Within PBEsol+DMFT, Fe2Ni3Cu [P4/mmm] is found to have a max. long-lived d moment (PM state) of 2.236 Bohr magnetons and a maximum instantaneous local moment of a d shell of 2.589 Bohr magnetons.
The (100) surface of Ba2CdB2O6 [C2/m] (4.2 Å film) was studied in mBEEF, where its E_vac − E_CBM equals 1.58 eV.
AgTaO₃ (silver tantalate) [P4/mbm, No. 127] was studied in r²SCAN, where its average volume per atom equals 12.2 Å^3/atom. As measured, AgTaO3 (R3c) has a volume of 12.10 Å³/atom (diffraction).
The (10-11) surface of Mg2Sc2Pt3 [R-3m] (11.6 Å film) was studied in PBEsol, where its γ_surf equals 1.54 J m⁻².
A neutral O interstitial in Hg5O4Cl2 [Ibam] (44-atom cell, from the pure elements) was studied in HSE06 (remark: doubtful: it includes the strain energy of another functional's geometry), where its E_f equals 1.66 eV.
CaScTaIr₂ [I4̄m2, No. 119] was studied in r2SCAN+rVV10, where its density of states within about 0.2 eV of the Fermi energy equals 0.680 states/eV per atom.
a CePd₂Si₂(1 0 0) slab [I4/mmm, No. 139] (8.3 Å film) was studied in LDA, where its magnetic moment per atom equals 0.11 μB per atom.
The (11-20) surface of Pb2CdSeTe2 [P3m1] (10.9 Å film) was studied in MS1, where its E_vac − E_CBM equals 3.79 eV.
A neutral missing potassium atom (VK) in CsK₂ScP₂O₈ [P3̄m1, No. 164] (28-atom cell) was studied in r²SCAN, where its average displacement of first-nearest-neighbor atoms away from the defect site equals 0.031 Å and its largest host-atom relaxation distance equals 0.156 Å.
an Au₈Ge(1 1 0) slab [I4/mmm, No. 139] (12.3 Å film) was studied in LDA, where its density of states within about 0.2 eV of the Fermi energy equals 0.290 states/eV per atom.
Within r²SCAN, Hf₆CoIn₂ [P6̄2m, No. 189] is found to have a formation energy per atom of -0.25 eV/atom.
The (010) surface of TiPt2 [Immm] (7.5 Å film) was studied in r²SCAN, where its WF equals 4.53 eV.